Calculated properties

DFT (PBEsol) predicts that the barium scandium telluride BaScTe3 (P-1) has a lattice constant a of 6.003 Å, a lattice constant b of 7.858 Å and a lattice constant c of 8.379 Å. DFT (r2SCAN) gives the yttrium rhodium silicide Y2RhSi2 (P4/mbm) a lattice constant a of 6.561 Å, a lattice constant c of 4.441 Å, a density of 5.852 g/cm³, a mean distance to the nearest neighbour of 2.639 Å and a shortest distance between two atoms of 2.471 Å. hybrid DFT (HSE06) gives the Zr_Sn defect in copper zinc tin sulfide Cu2ZnSnS4 (I-42m) (1 in 4) a lattice constant a of 5.452 Å, a lattice constant c of 10.89 Å, a mean distance from the doped site to its 4 nearest neighbours of 2.423 Å and a change in volume per atom of 0.201 %. DFT (r2SCAN) gives the I_Te defect (site 1 of 2) in Y4SnPTe2 (P2/m) (1 in 8) a lattice constant a of 7.428 Å, a lattice constant b of 4.261 Å, a lattice constant c of 7.544 Å, a mean distance from the doped site to its 6 nearest neighbours of 3.324 Å and a change in volume per atom of 0.423 %. DFT (r2SCAN) predicts that the nickel silver zinc fluoride Ni2AgZnF8 (Cmmm) (remark: not the ground state) has a lattice constant a of 6.666 Å, a lattice constant b of 6.710 Å and a lattice constant c of 6.425 Å. DFT (r2SCAN) gives YSc2N3 (P4/nmm) a lattice constant a of 3.302 Å, a lattice constant c of 13.89 Å, a density of 4.840 g/cm³, a mean distance to the nearest neighbour of 2.245 Å and a shortest distance between two atoms of 2.198 Å. DFT (r2SCAN) gives the Pb_Cu defect (site 2 of 2) in famatinite (Cu3SbS4) (1 in 12) a lattice constant a of 5.453 Å, a lattice constant c of 10.97 Å, a mean distance from the doped site to its 4 nearest neighbours of 2.768 Å and a change in volume per atom of 5.287 %. DFT (r2SCAN) predicts that YRhGa intermetallic (Pnma) has a lattice constant a of 6.795 Å, a lattice constant b of 4.310 Å and a lattice constant c of 7.715 Å. DFT (PBEsol) predicts that the Li_Au defect in TmNi4Au intermetallic (F-43m) (1 in 4) has a lattice constant a of 6.835 Å, a mean distance from the doped site to its 16 nearest neighbours of 2.866 Å and a change in volume per atom of -0.396 %. DFT (r2SCAN) predicts that NaBC (P-6m2) has a lattice constant a of 2.806 Å, a lattice constant c of 4.164 Å, a density of 2.679 g/cm³, a mean distance to the nearest neighbour of 1.959 Å and a mean distance from Na to its 18 nearest neighbours of 2.694 Å. DFT (r2SCAN) predicts that the Cl_S defect in RhSbS (P213) (12.5% Cl) has a lattice constant a of 6.094 Å, a mean distance from the doped site to its 4 nearest neighbours of 2.585 Å and a change in volume per atom of 1.370 %. DFT (r2SCAN) predicts that F substituting for O (5-fold site) in MgCu2O3 (Pmmn) (8.33% F) has a lattice constant a of 4.083 Å, a lattice constant b of 9.444 Å, a lattice constant c of 3.163 Å, a mean distance from the doped site to its 5 nearest neighbours of 2.158 Å and a change in volume per atom of 2.040 %. r2SCAN+rVV10 predicts that the Au_B defect (site 1 of 2) in BN (P-6m2) (5.56% Au) has a lattice constant a of 2.515 Å, a lattice constant c of 6.980 Å, a mean distance from the doped site to its 3 nearest neighbours of 2.111 Å and a change in volume per atom of 8.532 %. DFT (r2SCAN) gives BaNiSn2 intermetallic (R-3m) a lattice constant a of 4.388 Å, a lattice constant c of 19.54 Å, a density of 6.629 g/cm³, a mean distance to the nearest neighbour of 2.877 Å and a shortest distance between two atoms of 2.670 Å. DFT (r2SCAN) predicts that the Se_Te defect (site 3 of 6) in cadmium mercury zinc telluride CdHg3Zn2Te6 (Pm) (1 in 12) has a lattice constant a of 7.830 Å, a lattice constant b of 4.504 Å, a lattice constant c of 11.05 Å, a mean distance from the doped site to its 4 nearest neighbours of 2.673 Å and a change in volume per atom of -1.483 %. DFT (r2SCAN) gives the Hf_Nb defect (site 3 of 3) in TaNb5Mo6 intermetallic (C2/m) (1 in 10) a lattice constant a of 7.900 Å, a lattice constant b of 13.68 Å, a lattice constant c of 4.561 Å, a mean distance from the doped site to its 8 nearest neighbours of 2.828 Å and a change in volume per atom of 0.609 %. hybrid DFT (HSE06) gives the cesium silver bromide CsAgBr2 (P4/nmm) a lattice constant a of 5.342 Å, a lattice constant c of 10.39 Å, a density of 4.485 g/cm³, a mean distance to the nearest neighbour of 2.952 Å and a shortest distance between two atoms of 2.649 Å. DFT (r2SCAN) predicts that the B_Be defect in beryllium zinc telluride Be3ZnTe4 (P-43m) (4.17% B) has a lattice constant a of 5.771 Å, a mean distance from the doped site to its 4 nearest neighbours of 2.423 Å and a change in volume per atom of -0.254 %. hybrid DFT (HSE06) gives Cd substituting for Au in Na3AuO2 (P42/mnm) (1 in 8) a lattice constant a of 9.757 Å, a lattice constant c of 4.577 Å, a mean distance from the doped site to its 2 nearest neighbours of 2.081 Å and a change in volume per atom of 1.067 %. DFT (r2SCAN) gives the hafnium niobium germanide Hf2NbGe2 (P4/mbm) a lattice constant a of 6.928 Å, a lattice constant c of 3.753 Å, a density of 10.97 g/cm³, a mean distance to the nearest neighbour of 2.637 Å and a mean distance from Nb to its 4 nearest neighbours of 2.718 Å. DFT (r2SCAN) gives the cesium telluride Cs2Te3 (Immm) a lattice constant a of 4.456 Å, a lattice constant b of 8.918 Å, a lattice constant c of 11.18 Å, a density of 4.849 g/cm³, a mean distance to the nearest neighbour of 3.413 Å and a shortest distance between two atoms of 3.081 Å. DFT (r2SCAN) predicts that InAlBi2 (I-42d) has a lattice constant a of 6.562 Å, a lattice constant c of 13.09 Å, a density of 6.598 g/cm³, a mean distance to the nearest neighbour of 2.802 Å and a shortest distance between two atoms of 2.762 Å. DFT (r2SCAN) gives Si substituting for Sn in Ca4ZnSn2 (R-3m) (1 in 8) a lattice constant a of 5.304 Å, a lattice constant c of 25.93 Å, a mean distance from the doped site to its 8 nearest neighbours of 3.152 Å and a change in volume per atom of -1.730 %. DFT (r2SCAN) gives Sr6ZnIn intermetallic (C2/m) a lattice constant a of 8.182 Å, a lattice constant b of 8.182 Å and a lattice constant c of 11.20 Å. DFT (r2SCAN) predicts that Ni2AuIn2 intermetallic (P3m1) has a lattice constant a of 4.310 Å and a lattice constant c of 10.53 Å. DFT (r2SCAN) gives WSTe (F-43m) (remark: doubtful: the cell's symmetry or starting geometry may have kept it from a lower structure) a lattice constant a of 10.29 Å. DFT (r2SCAN) predicts that the Sn_Al defect in H-phase Ti2AlC (12.5% Sn) has a lattice constant a of 3.066 Å, a lattice constant c of 13.72 Å, a mean distance from the doped site to its 12 nearest neighbours of 2.991 Å and a change in volume per atom of 0.815 %. DFT (PBEsol) predicts that CoNiCuAl3 intermetallic (P4mm) has a lattice constant a of 2.865 Å, a lattice constant c of 8.725 Å, a density of 6.075 g/cm³, a mean distance to the nearest neighbour of 2.473 Å and a shortest distance between two atoms of 2.440 Å. r2SCAN+D3(BJ) predicts that PdTa2S4Se2 (C2/m) has a lattice constant a of 12.15 Å, a lattice constant b of 3.303 Å, a lattice constant c of 9.982 Å, a density of 6.882 g/cm³, a mean distance to the nearest neighbour of 2.424 Å and a β of the conventional cell of 114.7 °. DFT (r2SCAN) predicts that Cr substituting for Ta in C15 TaCo2 (Fd-3m) (1 in 8) has a lattice constant a of 6.728 Å, a mean distance from the doped site to its 16 nearest neighbours of 2.795 Å and a change in volume per atom of -1.165 %. DFT (r2SCAN) gives the Sb_V defect in cesium vanadium fluoride Cs2VF6 (Fm-3m) (1 in 4) a lattice constant a of 9.056 Å, a mean distance from the doped site to its 6 nearest neighbours of 1.895 Å and a change in volume per atom of 2.606 %. hybrid DFT (HSE06) predicts that rhombohedral BaBiO3 (R-3) has a lattice constant a of 6.175 Å and a lattice constant c of 14.93 Å. When BaBiO3 (R-3) is measured, a = 6.173, c = 15.015 Å (diffraction).